DFT results

Task: estimate the DFT-LDA result for Sb3AsSeS2 [Cm].
Answer: enthalpy of formation -0.05 eV per atom

Q: What does DFT (PBEsol) give for Rb2CsRuF6 [Fm-3m]?
A: The mean atomic volume is 20.7 Å³/atom.

Task: estimate the DFT (r2SCAN) result for zinc-blende CdSe [F-43m] (+2.4% biaxial strain in the (110) plane).
Answer: direction-averaged hole mass mh (harmonic mean) 0.227 m_0, total energy per atom referenced to zero strain 7.506 meV atom⁻¹ and average in-plane stress (tensile positive) 1.868 GPa
Experimentally, unstrained CdSe (P63mc) has a hole mass of 0.6 m_e (density-of-states).

Q: What does DFT (PBEsol) give for CoPt2Cu3 [Pmmm] (+1% isotropic strain within the (001) plane)?
A: The mean atomic volume is 12.7 Å³/atom.

Task: estimate the DFT (r2SCAN) result for a sheet of Ge2Bi2Se5 (-0.5% biaxial strain in its plane).
Answer: total energy per atom referenced to zero strain 0.544 meV atom⁻¹ and average in-plane stress σ2D (+ tensile, − compressive) -0.905 N/m

Task: estimate the MACE-MPA-0 (machine-learned potential) result for FeAu7 [Fm-3m].
Answer: polycrystalline longitudinal sound velocity 2.987 km s⁻¹, transverse sound velocity vt of the polycrystalline aggregate 1.085 km s⁻¹ and Debye temperature (elastic) 141.0 K

Q: What does optPBE-vdW give for Ag2Cu7 [Immm]?
A: The computed band-gap energy is 0.00 eV.

Task: estimate the DFT (PBEsol) result for Cs4TlAs3 [Pmm2].
Answer: mean atomic volume 40.0 Å³/atom

Q: What does WC give for Nb2Co3Si Laves phase (remark: doubtful: it includes the strain energy of another functional's geometry)?
A: The enthalpy of formation is -0.49 eV per atom.

Task: estimate the SevenNet-l3i5 (machine-learned potential) result for Co3PtCu3 [R3m].
Answer: enthalpy of formation 0.12 eV per atom

Q: What does r2SCAN+SOC give for Ba2MoWO6 [Fm-3m]?
A: The total magnetic moment per atom is 0.20 Bohr magnetons per atom.

Q: What does DFT (PBEsol) give for Co2InAg3Ru4 [Amm2] (on the lattice of Co2InAg3Cu4)?
A: The total magnetic moment per atom is 0.11 Bohr magnetons per atom.

Q: What does DFT (PBEsol) give for LaYPt4Ni6 [Immm] (AFM stacking of FM (010) layers)?
A: The mass density is 12.24 g/cm^3 and the ⟨dNN⟩ is 2.585 angstrom.

Q: What does DFT (r2SCAN) give for TaTiCo2 [P21/m]?
A: The DOS within ~0.2 eV of EF is 0.714 states/eV per atom.

Q: What does DFT (PBEsol) give for LuAuAg [I4mm] (remark: without LO-TO splitting)?
A: The highest Γ-point phonon frequency is 150 cm⁻¹.

Task: estimate the MACE-MPA-0 (machine-learned potential) result for Ti2Fe2Ir2SnAl [P-4m2] (-1% uniaxial strain along [110]).
Answer: total energy per atom referenced to zero strain 0.620 meV atom⁻¹ and tension-positive uniaxial stress -1.422 GPa

Task: estimate the DFT (r2SCAN) result for Al5N3PAs [Imm2] (+0.5% isotropic strain within the (010) plane).
Answer: unit cell dimension a 3.488 angstrom, cell length b 3.458 angstrom, c 23.45 angstrom, mass density 3.321 g/cm^3, ⟨dNN⟩ 2.068 angstrom and shortest As nearest-neighbour distance 2.346 angstrom

Task: estimate the DFT (PBEsol) result for Fe6Ga2N [P4/mmm] (biaxially strained by +2.4% in the (001) plane, cell otherwise fixed).
Answer: total magnetic moment per atom 1.05 Bohr magnetons per atom

Q: What does hybrid DFT (HSE06) give for BaCoO2 [Cmme] (+0.75% isotropic strain within the (010) plane)?
A: The total magnetic moment per atom is 0.00 Bohr magnetons per atom.

Q: What does PET-OMat-S (machine-learned potential) give for MgFePdPt [Pmma] (Pmma ordered phase, 75% dissimilar pairs)?
A: The isotropic shear modulus μ (Hill approximation) is 55.03 GPa, the Young's modulus (Voigt–Reuss–Hill average) is 145.9 GPa, the maximum phonon frequency at Γ (simulation cell) is 354.9 cm⁻¹, the energy difference ΔE with respect to the Pmmm ordered configuration is -3.945 meV atom⁻¹, the νH is 0.326 and the polycrystalline longitudinal sound velocity is 4.493 km s⁻¹.

Q: What does PET-OMat-S (machine-learned potential) give for Hf5Ti3Ta6 [Pm]?
A: The compression modulus is 129 GPa.

Task: estimate the DFT (r2SCAN) result for MgHgZn2Te4 [Amm2] (+2% isotropic strain within the (010) plane).
Answer: mean atomic volume 32.3 Å³/atom

Task: estimate the PET-OMat-S (machine-learned potential) result for BaCuZnGe2 [I-4m2].
Answer: lowest optical-branch frequency at the BZ center (negative for an imaginary mode) 29.76 cm⁻¹

Q: What does r2SCAN+rVV10 give for molybdenum trioxide (MoO3) [Cmcm]?
A: The mean atomic volume is 12.2 Å³/atom.
Experiment gives MoO3 (Pnma) a volume of 12.69 Å³/atom (diffraction).